Ir2Ni4GaSi (P-4m2) was studied in PBEsol+DMFT, where its largest screened d-shell local moment in the paramagnetic phase equals 0.259 μB and its largest instantaneous d-shell moment m_inst equals 1.038 μB. BiSb3V4O16 (No. 3) was studied in DFT-r2SCAN (remark: doubtful: two programs disagree under PBEsol), where its harmonic average of the effective mass of holes over crystal directions equals 1.550 mₑ. Within r2SCAN+D4+SOC, a Si atom occupying an Al lattice site (Si_Al) (next to 1 As and 3 P) in Ga2AlPAs2 (No. 156) (1 of 8 replaced) (remark: doubtful: the k-mesh, or the interpolation on it, may be too coarse) is found to have a calculated max. energy gap near EF of 0.736 eV. The (11-20) facet of HfAuAl (No. 194) (slab thickness = 6.7 Å) was studied in DFT (LDA), where its calculated energy band gap equals 0.00 eV. Within DFT-HSE06, the (001) facet of NbSeI (No. 216) (slab thickness = 10.7 Å) is found to have a calculated minimum direct energy gap of 1.159 eV. Within MACE-MPA-0+D3(BJ) (machine-learned potential), Bi5SbS9 (Cm) is found to have a bulk modulus B of 30 GPa. A Ge atom occupying an Al lattice site (Ge_Al) (site 1 of 5) in Ti3Ru8Al5 (No. 107) (1 of 10 replaced) was studied in r2SCAN+D3(BJ), where its substitutional energy equals 0.18 eV. The (100) facet of ZrCd (No. 129) (slab thickness = 9.2 Å) was studied in r2SCAN+SOC, where its density of states within about 0.2 eV of the Fermi energy equals 0.947 states/eV per atom. Within DFT-r2SCAN, the (001) surface of Ir2PtGe4 (C2/m) (5.6 Å film) is found to have a mean nearest-neighbor separation of 2.444 Å, a distance between the top and bottom atomic planes of the slab of 3.395 Å and a minimum interatomic distance of 2.436 Å. BaVNiAsP (C2221) was studied in optB88-vdW, where its density of states within about 0.4 eV of the Fermi energy equals 0.533 states/eV per atom, its spin polarization P close to the Fermi level equals 38.97 % and its largest single-site spin moment (m_max) equals 1.110 μB. Within DFT-HSE06, the (001) facet of YFe4Sn6 (No. 121) (slab thickness = 14.1 Å) (remark: doubtful: it includes the strain energy of another functional's geometry) is found to have a γ_surf of 0.69 J/m^2. Nb substituting for U in K4BaU3O12 (Im-3m) (1 in 6) was studied in DFT-PBEsol, where its lattice parameter along the a axis equals 8.727 Å, its mean dopant–neighbour distance over the 2 closest atoms equals 1.905 Å and its change in average atomic volume equals -1.960 %. Li2BaAs2 (No. 139) was studied in PET-OMAD-S (machine-learned potential), where its arithmetic mean of the Voigt and Reuss shear moduli equals 30.80 GPa, its Hill Young's modulus EH equals 72.56 GPa, its elastic tensor component C11 equals 85.95 GPa, its elastic tensor component C12 equals 17.80 GPa, its elastic tensor component C13 equals 20.09 GPa and its elastic tensor component C33 equals 55.89 GPa. Within DFT-r2SCAN, Ir substituting for Rh in Rh2ZnGe (P4/mmm) (1 in 16) is found to have a substitutional energy of 0.62 eV. Within DFT-r2SCAN, the (110) surface of WMo2Co2 (I4mm) (10.9 Å film) is found to have a density of states within about 0.2 eV of the Fermi energy of 0.737 states/eV per atom, a spin polarization P close to the Fermi level of -30.23 % and a largest single-site spin moment (m_max) of 1.647 μB. NaCuClI (No. 156) was studied in GW (G0W0 from PBEsol), where its calculated max. energy gap near EF equals 2.776 eV and its calculated E_LUMO − E_HOMO equals 2.776 eV. Ge substituting for Ga in NiGaF6 (R-3) (1 in 4) was studied in vdW-DF2 (remark: doubtful: it includes the strain energy of another functional's geometry), where its substitutional energy equals -0.80 eV. The (110) facet of TaAu5 (No. 12) (slab thickness = 11.1 Å) was studied in DFT-PBEsol, where its WF equals 5.06 eV. Experiment gives Li3VO4 (Pmn21) an optical gap of 3.87 eV (single crystal, UV-visible transmission edge). Li3VO4 (No. 13) was studied in B1WC, where its calculated energy band gap equals 3.66 eV. Within PET-OMat-S (machine-learned potential), a neutral Ca vacancy (site 2 of 2) in Ca2MnSnSe4 (P2/m) (32-atom cell, from the pure elements) is found to have a formation energy of 3.62 eV. Within DFT-HSE06, a Ti atom occupying an Al lattice site (Ti_Al) (next to 2 As and 2 P) in Al3PAs2 (No. 44) (1 of 15 replaced) is found to have a calculated E_LUMO − E_HOMO of 1.792 eV, a M_tot per cell of 1 μB and a largest single-site spin moment (m_max) of 0.907 μB. Within PET-OMAD-S (machine-learned potential), a neutral vacant Ir site (Va_Ir) in HfIrGe (No. 62) (pure-element reservoirs, 24-atom supercell) is found to have a formation energy of 1.94 eV. Within r2SCAN-L, the (110) surface of Mg2Sc2Pd (I4/mmm) (9.2 Å film) (remark: doubtful) is found to have a density of states within about 0.2 eV of the Fermi energy of 0.744 states/eV per atom. Within DFT-PBEsol, an Ag atom occupying a Mg lattice site (Ag_Mg) in MgCd3S2Se2 (No. 160) (1 of 4 replaced) (remark: doubtful) is found to have a M_tot per cell of 0.484 μB and a largest single-site spin moment (m_max) of 0.103 μB.